Computed values

PAsO₄ (Pnma), 2D sheet, 2 monolayers
functional: PBEsol+D3(BJ)
conduction band minimum below the vacuum level: 4.05 eV

GaAl₅P₆ (Cm), neutral V_Al defect (site 3 of 5), 36-atom supercell, referenced to the pure elements
functional: r2SCAN meta-GGA
E_form: 5.42 eV

CaC2 (Cmcm), (001) surface, 7.1 Å film
functional: DFT (PBE)
computed energy band gap: 0.00 eV

FeMoAs₂(100) surface (Pmn2₁), d_slab = 5.0 Å
functional: DFT (PBE)
average DOS within approximately ±0.2 eV of the Fermi level: 0.582 states/eV per atom
spin polarisation near the Fermi level: -4.89 %
largest local magnetic moment (spin contribution): 1.270 μ_B

CuAl7 (R-3m), (11-20) surface, 4.3 Å film
functional: DFT (PBE)
average nearest-neighbor distance ⟨d_NN⟩: 2.713 Å
slab thickness between the outermost nuclei: 2.865 Å
shortest interatomic contact: 2.507 Å

Si2GeN4 (P21/m), (010) surface, 7.4 Å film
functional: DFT-LDA
surface energy per unit area: 2.86 J/m²

Nb2AsP (Pc), (010) surface, 14.3 Å film
functional: DFT (PBE)
conduction band minimum below the vacuum level: 3.97 eV

WMoS4 (C2/m), sheet, 1 layer
functional: HSE06@PBE
VBM depth below vacuum: 5.96 eV

MgZn2O3 (P3m1), neutral Mg-on-Zn antisite (site 3 of 4), 36-atom cell
functional: PBE0@PBE
computed widest band gap in the vicinity of the Fermi level: 3.991 eV
computed energy gap between occupied and unoccupied states: 3.991 eV
experiment: MgZn2O3 (alloy, P63mc): band gap = 3.99 eV (film, optical transmission)

TiSi(010) surface (Cmmm), d_slab = 8.3 Å
functional: DFT (PBEsol)
surface energy per unit area: 1.39 J/m²

NbSi₄C₅ (Cm), N_C defect (next to 4 Si), 1/25 substitution
functional: DFT (PBEsol)
unit-cell parameter a: 5.402 Å
unit-cell edge length b: 16.01 Å
c-axis lattice parameter: 3.088 Å
average nearest-neighbor distance at the 4-coordinate dopant site: 1.917 Å
lattice volume change on a per-atom basis: -0.478 %

NiCuSb₂ (P3̄m1), neutral V_Sb defect, 36-atom supercell, referenced to the pure elements
functional: PET-OMat-S (machine-learned potential)
E_form: 1.41 eV

jadeite (NaAlSi₂O₆) (C2/c), neutral V_Na defect, 40-atom simulation cell
functional: DFT (PBE)
computed widest band gap in the vicinity of the Fermi level: 5.288 eV
computed energy gap between occupied and unoccupied states: 0.000 eV

HfZrN₂Cl₂ (R3m), 2D sheet, 1-layer
functional: SevenNet-l3i5+D3(BJ) (machine-learned potential)
cleaving energy: 0.32 J/m²

Hf₂Ti₂C₃N (R3m), neutral C_N defect, 32-atom supercell, referenced to the pure elements
functional: LAK
remark: doubtful: it includes the strain energy of another functional's geometry
E_form: 1.94 eV

BiTeCl (P6₃mc), 2D sheet, 3 monolayers
functional: PBE+D3(BJ)
remark: doubtful
VBM depth below vacuum: 6.85 eV

zinc-blende AlAs (F4̄3m)
functional: HSE06@PBE
computed minimum direct band gap: 2.522 eV
experiment: smallest direct gap = 3.03 eV (zinc blende, 300 K)

Te₄Se₅ (P1), I_Te defect (site 4 of 4), I doping level: 25%
functional: PBE+D4
computed energy gap between occupied and unoccupied states: 0.000 eV

HfSn₂S₆, 2D sheet
functional: DFT (PBEsol)
unit-cell parameter a: 6.308 Å
average nearest-neighbor distance ⟨d_NN⟩: 2.560 Å
z_max − z_min of the atomic positions: 2.932 Å
mean Sn–neighbor distance (6 nearest neighbors): 2.566 Å

Li₂CdPd (Fm3̄m), neutral V_Pd defect, 32-atom supercell, referenced to the pure elements
functional: r2SCAN meta-GGA
E_form: 1.19 eV

HfZrCN (R3m), (11-20) surface, 9.8 Å film
functional: RPBE
remark: doubtful: it includes the strain energy of another functional's geometry
surface energy per unit area: 2.87 J/m²

InGaNAs (P3m1), (11-20) surface, 7.4 Å film
functional: DFT (PBE)
conduction band minimum below the vacuum level: 4.39 eV

In₃Ga₂AlN₆ (P3m1), Cd_In defect (site 3 of 3), 1/9 substitution
functional: DFT-LDA
remark: doubtful: it includes the strain energy of another functional's geometry
ΔE_sub: 2.24 eV

CoTi, (110) surface slab, approx. thickness 8 Å, Al instead of the outermost Ti
functional: DFT-LDA
average DOS within approximately ±0.2 eV of the Fermi level: 0.935 states/eV per atom
largest local magnetic moment (spin contribution): 0.000 μ_B

Ti3CN2 (Cmmm), (010) surface, 6.4 Å film
functional: r2SCAN meta-GGA
vacuum work function: 3.28 eV

NaSn5 (P-421m), Sb substituting for Sn (9-fold site), 1 in 20
functional: AM05
average DOS within approximately ±0.4 eV of the Fermi level: 0.255 states/eV per atom

BaNbMnAs₂(100) surface (I4̄m2), d_slab = 4.0 Å
functional: DFT (PBE)
remark: doubtful: it includes the strain energy of another functional's geometry
surface energy per unit area: 1.01 J/m²

B2 ScRu (Pm-3m)
functional: DFT (PBE)
unit-cell parameter a: 3.211 Å
D_calc: 7.324 g cm⁻³
average nearest-neighbor distance ⟨d_NN⟩: 2.781 Å
shortest interatomic contact: 2.781 Å
experiment: a = 3.203 Å (CsCl type), density = 7.4 g/cm³ (B2)

SnSSe (P3m1), 2D sheet, 2 monolayers
functional: PBE0@PBE
computed energy band gap: 2.12 eV
experiment: SnSSe (alloy, P-3m1): band gap = 1.59 eV (nanostructure, diffuse reflectance)

Pt₄SSe₇ (Pm), Fe_Pt defect (site 3 of 3), 1/8 substitution
functional: rev-vdW-DF2
average DOS within approximately ±0.4 eV of the Fermi level: 0.368 states/eV per atom

BSbO₄ (I4₁/amd), Mo_Sb defect, Mo doping level: 12.5%
functional: r2SCAN meta-GGA
unit-cell parameter a: 6.242 Å
c-axis lattice parameter: 5.524 Å
average nearest-neighbor distance at the 8-coordinate dopant site: 2.063 Å
lattice volume change on a per-atom basis: -0.183 %

B2 SrCd(110) surface, d_slab = 8.4 Å
functional: r2SCAN meta-GGA
average DOS within approximately ±0.2 eV of the Fermi level: 0.923 states/eV per atom